Simulation summary

Task: estimate the DFT-PBEsol result for HfSi₄C₅ (P3m1).
Answer: density 5.134 g/cm³, mean distance to the nearest neighbour 1.916 Å, lattice constant a 3.152 Å, lattice constant c 13.19 Å and mean distance from the Hf site to its 4 nearest neighbours 2.101 Å

Task: estimate the PET-OMat-S (machine-learned potential) result for Cd3HgSTe3 (P3m1).
Answer: bulk modulus 37 GPa

Task: estimate the DFT-PBEsol result for FePd (P6₃/mmc) ((0001) plane strained biaxially by +1%).
Answer: strain normal to the (0001) plane -0.681 %

Task: estimate the DFT (LDA) result for Li₃BiO₄ (Pmn2₁).
Answer: electron effective mass 0.47 electron masses

Task: estimate the PBE+D3(BJ) result for MgSbSe₃ (R3̄).
Answer: electron effective mass 0.50 electron masses

Task: estimate the PET-OMAD-S (machine-learned potential) result for ordered Si₀.₅Ge₀.₂₅Sn₀.₂₅ (P3m1) (-2.25% [11̄00] uniaxial strain) (remark: without LO-TO splitting).
Answer: highest zone-center phonon 446 cm⁻¹

Task: estimate the LDA (VWN) result for MgZnGa4O8 (F-43m).
Answer: theoretical smallest direct gap 2.676 eV
Experimentally, MgZnGa4O8 (alloy, Fd-3m) has a band gap of 4.75 eV (optical absorption).

Task: estimate the B3PW91 result for orthorhombic SnSe (Pnma).
Answer: theoretical band gap 1.53 eV
In experiments on it, the band gap is 0.88 eV (B29).

Task: estimate the SevenNet-l3i5 (machine-learned potential) result for Mg2Cu (P6222).
Answer: volume 18.1 Å³ per atom
Measurements on Mg2Cu (Fddd) find a volume of 18.22 Å³/atom (diffraction).

Q: What does DFT-PBEsol give for GeBi₂S₂Te₂ (Cm) (remark: doubtful: the gap is so narrow that the bands may be inverted)?
A: The hole mass (harmonic mean over directions) is 0.157 m_e.

Task: estimate the mBJ result for ordered In₀.₅Ga₀.₂₅Al₀.₂₅P (R3m).
Answer: hole mass (harmonic mean over directions) 0.341 m_e

Task: estimate the DFT-PBE result for alpha-TeO2 (P41212) (-2.4% uniaxial strain along [110]).
Answer: electron effective mass 0.72 electron masses

Q: What does DFT-PBEsol give for CoFe (Cmmm) ((001) plane strained biaxially by -1%)?
A: The lattice constant a is 2.761 Å, the lattice constant b is 3.961 Å, the lattice constant c is 3.985 Å, the density is 8.747 g/cm³, the mean distance to the nearest neighbour is 2.414 Å and the shortest distance from Co to its first shell of neighbours is 2.414 Å.
Experimentally, unstrained CoFe (wairauite, Pm-3m) has a density of 8.2 g/cm³.

Task: estimate the PBE+D3 result for a 2D form of As₂Se₃ (biaxial in-plane strain ε = +1.6%).
Answer: ionization energy 5.51 eV

Task: estimate the DFT-PBEsol result for O3-NaRhO₂ (remark: without LO-TO splitting).
Answer: highest zone-center phonon 516 cm⁻¹

Task: estimate the DFT-PBEsol result for TiPd₆Ge₃Si₃ (P6̄m2).
Answer: theoretical band gap 0.00 eV

Task: estimate the optB86b-vdW result for a 2D form of ordered Hf₀.₅Ti₀.₅SSe (biaxial in-plane strain ε = +0.8%).
Answer: electron affinity 5.59 eV

Task: estimate the DFT-PBEsol result for Li3SbS3 (R3c).
Answer: volume 19.1 Å³ per atom

Task: estimate the DFT-PBEsol result for FeTa2O6 (P42/mnm) (spins alternating (001) planes).
Answer: largest spin moment on one atom 3.479 μB and energy relative to the ferromagnetic start 16.77 meV per Fe atom
Experimentally, FeTa2O6 (P42/mnm) has an ordered moment of 4.08 μB (for Fe).

Task: estimate the DFT-HSE06 result for ceria (CeO2) (Fm-3m) (-2% uniaxial strain along [110]).
Answer: theoretical smallest direct gap 3.589 eV
As measured, unstrained CeO2 (cubic fluorite, Fm-3m) has a smallest direct gap of 3.27 eV (powder, UV-vis absorption).

Q: What does DFT-PBE give for lautite (CuAsS) (Pnma) (+1% biaxial strain in the (010) plane)?
A: The volume is 20.3 Å³ per atom.
In the lab, unstrained CuAsS (Pnma) shows a volume of 19.35 Å³/atom (298 K, diffraction).

Q: What does MACE-MPA-0 (machine-learned potential) give for Sr3Ru2SnO9 (Cmmm)?
A: The formation energy is -2.01 eV per atom.

Task: estimate the MACE-MPA-0 (machine-learned potential) result for HgO (P6₃mc).
Answer: bulk modulus 82 GPa
Experimentally, HgO (Pnma) has a bulk modulus of 44 GPa (powder, high-pressure X-ray diffraction).

Task: estimate the DFT-PBE result for ordered Mg₀.₅Zn₀.₅SiN₂ (Pc) ((001) plane strained biaxially by +1%).
Answer: electron effective mass 0.33 electron masses

Task: estimate the PBE+D3 result for ordered K₀.₅Li₀.₅S (P3m1).
Answer: hole mass (harmonic mean over directions) 1.161 m_e

Task: estimate the DFT-PBE result for CdSe (Fm-3m).
Answer: formation energy -0.48 eV per atom
Experiment gives CdSe (α, P63mc) a formation enthalpy of -146.2 kJ/mol (298.15 K, vapour pressure).

Task: estimate the HSE06@PBE result for SnGe3O8 (Immm).
Answer: theoretical band gap 3.00 eV

Q: What does PBE+D3(BJ) give for wurtzite ZnO (P6₃mc)?
A: The elastic constant C33 is 206.3 GPa and the elastic constant C44 is 34.26 GPa.
When it is measured, the C33 is 209.5 GPa (hexagonal) and the C44 is 44.1 GPa (zincite, single crystal, 298 K).

Task: estimate the DFT-PBE result for KLaSn2O6 (P4/mmm) (remark: doubtful: it includes the strain energy of another functional's geometry).
Answer: formation energy -2.10 eV per atom

Q: What does DFT-PBE give for Ni2SiGe (P4/mmm) (remark: doubtful)?
A: The mean Fermi velocity is 5.538 10⁵ m/s.

Task: estimate the DFT-PBE result for Ti₂MnOs (Fm3̄m) (1.5 GPa).
Answer: volume 14.0 Å³ per atom

Q: What does DFT-PBE give for ScAuGe (F4̄3m)?
A: The Poisson's ratio (Hill average) is 0.321, the longitudinal speed of sound in a polycrystal is 4.197 km/s, the transverse speed of sound in a polycrystal is 2.154 km/s and the elastic Debye temperature is 261.6 K.